According to rev-vdW-DF2, WMoSTe3 in P3m1 (+1% uniaxial strain along [11-20]) has a conduction-band effective mass of 0.58 m_e.

According to HSE06, AlIn3N4 in Cm, monoclinic (under biaxial strain of -0.75% in the (010) plane) has a calculated lowest direct band-gap energy E_dir of 1.521 eV.

At the r2SCAN level, N3NbTa2 in Imm2, orthorhombic shows a N(E) within ~0.4 eV of EF of 0.058 states/eV per atom.

According to r2SCAN, Cr2O6RbY in P4/mmm, tetragonal (ε_[100] = -3.6%, uniaxial) has a DOS at the Fermi level of 0.409 states/eV per atom, a spin polarization near the Fermi level of 100 % and a maximum spin magnetic moment on a single atom of 1.729 μB.

According to PBEsol, Li2O4PbTi in I-4m2, tetragonal (pressurized to 2 GPa) (remark: doubtful: the gap is so narrow that the bands may be inverted) has a directional harmonic mean hole mass ⟨1/mh*⟩⁻¹ of 0.645 m_e.

According to HSE06@PBE, S2SeSn4Te in Pm, monoclinic has a calculated VBM–CBM gap of 0.61 eV.

At the PBEsol level, Co5Fe4Pt in Cmmm, orthorhombic (uniaxial strain ∥ [001]: +1%, transverse dimensions constant) shows a magnetic moment per atom of 1.93 μB per atom.

At the PBE level, NiAs-type CrSb in P63/mmc, hexagonal (ferromagnetic configuration) shows a N(E) within ~0.4 eV of EF of 0.531 states/eV per atom, a spin polarization near the Fermi level of 30.06 % and a maximum spin magnetic moment on a single atom of 2.966 μB. When CrSb (P63/mmc) is measured, the ordered moment is 2.48 μB (single crystal, for Cr, 1.5 K, single-crystal neutron diffraction).